{"formula": "titanium tin carbide MAX phase", "sg": "P63/mmc, no. 194", "xc": "r2SCAN", "ΔH_f [eV per atom]": -0.80}
{"formula": "AgZn3", "sg": "P63/mmc, no. 194", "xc": "r2SCAN", "ΔH_f [eV per atom]": -0.03}
{"formula": "Ca2SbH2", "sg": "I4/mmm", "xc": "r2SCAN", "ΔH_f [eV per atom]": -0.87}
{"formula": "γ-titanium aluminide", "xc": "r2SCAN", "ΔH_f [eV per atom]": -0.44, "expt.": "formation enthalpy = -72.7 kJ/mol"}
{"formula": "MgHg3Te4", "sg": "P-43m, no. 215", "xc": "r2SCAN+rVV10", "ΔH_f [eV per atom]": -0.36}
{"formula": "ZrBeSi", "sg": "P63/mmc, no. 194", "xc": "r2SCAN", "ΔH_f [eV per atom]": -0.79}
{"formula": "Re3Ni", "sg": "P63/mmc, no. 194", "xc": "r2SCAN", "ΔH_f [eV per atom]": -0.12}